Crystal, Space group, experiment, Method, Remark, Result
Mn3Pt, P63/mmc, "Mn3Pt (Pm-3m): ordered moment = 3 μB (for Mn, 77 K, neutron powder diffraction)", DFT-r2SCAN, -, largest atomic moment 3.95 μB; magnetisation 0.73 T; size of the spin polarisation at Fermi level 22 %; lead of parallel spins over the best other order -209 meV per magnetic atom
Ti5Si2O, Pbam, -, DFT-r2SCAN, -, largest atomic moment 0.54 μB; magnetisation 0.00 T; size of the spin polarisation at Fermi level 0.00 %; lead of parallel spins over the best other order -12 meV per magnetic atom
HoMnPS, Pnma, -, r2SCAN+rVV10, 4f moments left out, largest atomic moment 3.88 μB; magnetisation 0.00 T; lead of parallel spins over the best other order -275 meV per magnetic atom
Cr2SnTe5, P21/m, -, HSE06+D3, the magnetic order is undecided, largest atomic moment 3.39 μB; magnetisation 0.01 T; lead of parallel spins over the best other order -1 meV per magnetic atom
GdCuCr4S8, F-43m, -, DFT-r2SCAN, -, largest atomic moment 6.98 μB; magnetisation 0.82 T; lead of parallel spins over the best other order 12 meV per magnetic atom
Co2Ni3In, Cm, -, DFT-r2SCAN, the magnetic order is undecided, largest atomic moment 2.13 μB; magnetisation 0.82 T; size of the spin polarisation at Fermi level 40 %; lead of parallel spins over the best other order 0.0 meV per magnetic atom
Ba4CoS5, P4/mmm, -, DFT-r2SCAN, -, largest atomic moment 1.11 μB; magnetisation 0.00 T
CaMoFe, Pmmn, -, DFT-r2SCAN, the magnetic order is undecided, largest atomic moment 2.92 μB; magnetisation 0.00 T; size of the spin polarisation at Fermi level 0.00 %; lead of parallel spins over the best other order -3 meV per magnetic atom
Mn2F5, C2/m, -, r2SCAN+U, -, largest atomic moment 4.09 μB; magnetisation 0.00 T; lead of parallel spins over the best other order -8.4 meV per magnetic atom
Ta12Mn12C5, Imm2, -, DFT-r2SCAN, the magnetic order is undecided, largest atomic moment 3.38 μB; magnetisation 0.32 T; size of the spin polarisation at Fermi level 27 %; lead of parallel spins over the best other order -75 meV per magnetic atom
MoCoPt2, P21/m, -, DFT-r2SCAN, -, largest atomic moment 1.81 μB; magnetisation 0.00 T; size of the spin polarisation at Fermi level 0.00 %; lead of parallel spins over the best other order -51 meV per magnetic atom
V3(PO4)2, C2/m, -, r2SCAN+U, -, largest atomic moment 2.20 μB; magnetisation 0.00 T; lead of parallel spins over the best other order -227 meV per magnetic atom
RbNaCoMnSe3, P-1, -, DFT-r2SCAN, the magnetic order is undecided, largest atomic moment 4.14 μB; magnetisation 0.10 T; lead of parallel spins over the best other order -172.3 meV per magnetic atom
Mn2IrPtAlSi, P21/m, -, DFT-r2SCAN, -, largest atomic moment 3.89 μB; magnetisation 1.05 T; size of the spin polarisation at Fermi level 13 %; lead of parallel spins over the best other order 25 meV per magnetic atom
FeHfNS2, I4/mmm, -, r2SCAN+rVV10, -, largest atomic moment 2.52 μB; magnetisation 0.00 T; size of the spin polarisation at Fermi level 0.00 %; lead of parallel spins over the best other order -13 meV per magnetic atom
Cr7Ge, P4/nmm, -, DFT-r2SCAN, -, largest atomic moment 2.77 μB; magnetisation 0.22 T; size of the spin polarisation at Fermi level 95 %
MnPt2, I4/mmm, -, DFT-r2SCAN, -, largest atomic moment 3.93 μB; magnetisation 0.00 T; size of the spin polarisation at Fermi level 0.00 %; lead of parallel spins over the best other order -152 meV per magnetic atom
CoCrF7, C2/m, -, r2SCAN+U+rVV10, -, largest atomic moment 3.12 μB; magnetisation 0.00 T; lead of parallel spins over the best other order -62 meV per magnetic atom
CoGaAl, Cmmm, -, DFT-r2SCAN, -, largest atomic moment 0.51 μB; magnetisation 0.00 T; size of the spin polarisation at Fermi level 0.00 %; lead of parallel spins over the best other order -6 meV per magnetic atom
SmMn2InSi2O10, C2, -, DFT-HSE06, 4f moments left out, largest atomic moment 3.19 μB; magnetisation 0.00 T; lead of parallel spins over the best other order -14 meV per magnetic atom
CoWO3(SeO4), Pmn21, -, r2SCAN+U+rVV10, -, largest atomic moment 2.57 μB; magnetisation 0.00 T; lead of parallel spins over the best other order -6.3 meV per magnetic atom
Ta3Fe2Si, Pc, -, DFT-r2SCAN, -, largest atomic moment 2.42 μB; magnetisation 0.00 T; size of the spin polarisation at Fermi level 0.00 %; lead of parallel spins over the best other order -26 meV per magnetic atom
Ti15CrGa8, P-6m2, -, DFT-r2SCAN, -, largest atomic moment 2.99 μB; magnetisation 0.05 T; size of the spin polarisation at Fermi level 8 %; lead of parallel spins over the best other order 99 meV per magnetic atom
KLi2Ca4Fe8As8P4, C2/m, -, DFT-r2SCAN, -, largest atomic moment 2.69 μB; magnetisation 0.00 T; size of the spin polarisation at Fermi level 0.00 %; lead of parallel spins over the best other order -272 meV per magnetic atom